First-principles data

formula  symmetry  system  functional  remark  result  measured
orthorhombic B4 Nb1 Sc1  #47  C-on-B substitution (site 2 of 2), 1 in every 16 substituted  PBE  -  lattice constant a 3.081 Å; lattice constant b 3.422 Å; lattice constant c 5.350 Å; mean distance from the doped site to its 3 nearest neighbours 1.734 Å; change in volume per atom -0.917 %  -
chalcopyrite CuAlS2  #122  Ni-on-Cu substitution, 1 in every 8 substituted  PBE  -  lattice constant a 5.337 Å; lattice constant c 10.48 Å; mean distance from the doped site to its 4 nearest neighbours 2.274 Å; change in volume per atom -0.496 %  -
WVS2Te2  P3m1  Br substituting for Te (next to 3 V), 1 in 8  PBE+D3(BJ)  -  lattice constant a 3.314 Å; lattice constant c 12.56 Å; mean distance from the doped site to its 3 nearest neighbours 2.558 Å; change in volume per atom -0.984 %  -
hcp Cu  #194  substitutional Zn impurity, biaxial ε∥ = -1.2% on (0001), 2.78% Zn  PBEsol  -  lattice constant a 2.501 Å  -
monoclinic C1 N1 Ti2  #12  -  PBEsol  -  lattice constant a 9.959 Å; lattice constant b 3.004 Å; lattice constant c 5.204 Å; β of the conventional cell 100.1 °  -
hexagonal C2 N3 Nb5  #187  Ti-on-Nb substitution (next to 3 C and 3 N), 20% Ti substitution  PBEsol  -  lattice constant a 2.965 Å; lattice constant c 14.09 Å; mean distance from the doped site to its 6 nearest neighbours 2.191 Å; change in volume per atom -1.594 %  -
GaSc3N4  Pmmm  O substituting for N (site 1 of 3), 12.5% O  PBEsol  -  lattice constant a 3.118 Å; lattice constant b 4.445 Å; lattice constant c 6.201 Å; mean distance from the doped site to its 6 nearest neighbours 2.249 Å; change in volume per atom -0.604 %  -
rhombohedral Cd2 O6 Sn1 Ti1  #146  -  PBEsol  -  lattice constant a 5.372 Å; lattice constant c 14.84 Å; density 6.546 g/cm³; mean distance to the nearest neighbour 2.021 Å; mean distance from Cd to its 6 nearest neighbours 2.327 Å  -
tetragonal Cd1 Pb1 Se2  #123  -  LDA  -  lattice constant a 4.118 Å; lattice constant c 5.800 Å; density 8.061 g/cm³; mean distance to the nearest neighbour 2.900 Å; mean distance from Se to its 6 nearest neighbours 2.908 Å  -
orthorhombic Si4 Ta1 Ti3  #47  W-on-Ta substitution, 1 in every 4 substituted  PBE  -  lattice constant a 3.575 Å; lattice constant b 4.424 Å; lattice constant c 7.546 Å; mean distance from the doped site to its 12 nearest neighbours 2.769 Å; change in volume per atom -0.428 %  -
rhombohedral Pb2 S1 Se1  #166  -  PBE  -  lattice constant a 4.327 Å; lattice constant c 21.24 Å  -
WC-type TaC  #187  -  PBEsol  -  lattice constant a 3.025 Å; lattice constant c 2.862 Å; density 14.13 g/cm³; mean distance to the nearest neighbour 2.258 Å; shortest distance between two atoms 2.258 Å  TaC (cubic, Fm-3m): density 14.65 g/cm³ (single crystal, 298 K)
trigonal Ge2 Sc2 Te5  #164  I-on-Te substitution (next to 3 Sc), 1 in every 20 substituted  rev-vdW-DF2  -  lattice constant a 4.159 Å; lattice constant c 17.14 Å; mean distance from the doped site to its 3 nearest neighbours 2.964 Å; change in volume per atom -0.003 %  -
tetragonal SrTiO3  I4/mcm  Zr substituting for Ti, 1 in 8  PBEsol  -  lattice constant a 5.545 Å; lattice constant c 7.877 Å; mean distance from the doped site to its 6 nearest neighbours 2.056 Å; change in volume per atom 2.578 %  -
cubic Ag1 Cu1 Ni1 Sn1  #216  -  PBEsol  -  lattice constant a 6.162 Å; density 9.901 g/cm³; mean distance to the nearest neighbour 2.668 Å; shortest distance between two atoms 2.668 Å  -
thortveitite (Sc2Si2O7)  #12  -  PBE  -  lattice constant a 6.551 Å; lattice constant b 8.578 Å; lattice constant c 4.733 Å; density 3.306 g/cm³; mean distance to the nearest neighbour 1.723 Å; β of the conventional cell 102.9 °  a = 6.503, b = 8.498, c = 4.682 Å (structure refinement, on the paper's own axes), density 3.3 g/cm³ (thortveitite)
beta-Mg2SiO4  -  Ga-on-Mg substitution (site 1 of 3), 1 in every 8 substituted  PBEsol  -  lattice constant a 5.774 Å; lattice constant b 11.50 Å; lattice constant c 8.337 Å; mean distance from the doped site to its 6 nearest neighbours 2.151 Å; change in volume per atom 2.371 %  -
hexagonal FeTe  #194  -  PBEsol  -  lattice constant a 4.012 Å; lattice constant c 4.970 Å; density 8.794 g/cm³; mean distance to the nearest neighbour 2.557 Å; shortest distance between two atoms 2.485 Å  a = 3.8, c = 5.65 Å (NiAs type); FeTe (tetragonal, P4/nmm): density 6.8 g/cm³ (298 K)
SnPtSe4  C2/m  -  PBE+D3(BJ)  -  lattice constant a 12.74 Å; lattice constant b 3.810 Å; lattice constant c 6.578 Å; density 7.605 g/cm³; mean distance to the nearest neighbour 2.563 Å; β of the conventional cell 120.6 °  -
tetragonal Pb3 Se1 Sn1 Te3  #123  In-on-Pb substitution (next to 1 Se and 5 Te), 1 in every 12 substituted  PBE  -  lattice constant a 4.545 Å; lattice constant c 12.84 Å; mean distance from the doped site to its 6 nearest neighbours 3.194 Å; change in volume per atom -0.590 %  -
tetragonal Cd1 Lu2 S4  #141  In-on-Lu substitution, 1 in every 8 substituted  PBEsol  -  lattice constant a 7.744 Å; lattice constant c 10.94 Å; mean distance from the doped site to its 6 nearest neighbours 2.633 Å; change in volume per atom -0.170 %  -
orthorhombic Ga1 In1 P1 Sb1  #25  -  PBE  -  lattice constant a 4.250 Å; lattice constant b 4.313 Å; lattice constant c 6.133 Å  -
hexagonal Br1 P1 Ti2  #187  Se-on-Br substitution, +2% biaxial strain in the (0001) plane (indexed on the ordered cell), 25% Se doping  PBE  -  lattice constant a 3.415 Å; lattice constant c 6.838 Å; mean distance from the doped site to its 6 nearest neighbours 2.691 Å; change in volume per atom -2.030 %  -
tetragonal Ge1 Mg4 Si1  #123  Cu-on-Mg substitution, 1 in every 16 substituted  PBE  -  lattice constant a 4.483 Å; lattice constant c 6.357 Å; mean distance from the doped site to its 4 nearest neighbours 2.702 Å; change in volume per atom -1.827 %  -
orthorhombic O5 Ta2  #55  -  r2SCAN  doubtful  lattice constant a 5.643 Å; lattice constant b 12.02 Å  -
orthorhombic In2 N5 Sc3  #71  -  PBE  -  lattice constant a 3.257 Å; lattice constant b 4.594 Å; lattice constant c 16.15 Å; density 5.970 g/cm³; mean distance to the nearest neighbour 2.266 Å; mean distance from Sc to its 6 nearest neighbours 2.274 Å  -
hexagonal N2 Nb1 Ta1  #187  W-on-Nb substitution (site 1 of 2), 1 in every 12 substituted  PBEsol  -  lattice constant a 2.928 Å; lattice constant c 17.16 Å; mean distance from the doped site to its 6 nearest neighbours 2.188 Å; change in volume per atom -0.300 %  -
hexagonal Cl1 In2 Sb1  #187  -  rev-vdW-DF2  -  lattice constant a 4.888 Å; lattice constant c 15.11 Å; density 4.111 g/cm³; mean distance to the nearest neighbour 2.907 Å; mean spacing of the layers 7.552 Å  -
spinel Ni2GeO4  -  -  PBEsol  -  lattice constant a 8.199 Å  a = 8.221 Å (spinel)
triclinic Ge2 Si3  #2  -  PBEsol  -  lattice constant a 3.914 Å; lattice constant b 5.529 Å; lattice constant c 10.35 Å  -
PbSiAsSb  R3m  -  rev-vdW-DF2  -  lattice constant a 4.131 Å; lattice constant c 27.26 Å; density 5.341 g/cm³; mean distance to the nearest neighbour 2.532 Å; mean spacing of the layers 9.087 Å  -
tetragonal Ge1 Mo1 Si3 W1  #99  Re-on-Mo substitution, 1 in every 4 substituted  r2SCAN  -  lattice constant a 3.234 Å; lattice constant c 7.898 Å; mean distance from the doped site to its 10 nearest neighbours 2.627 Å; change in volume per atom -0.357 %  -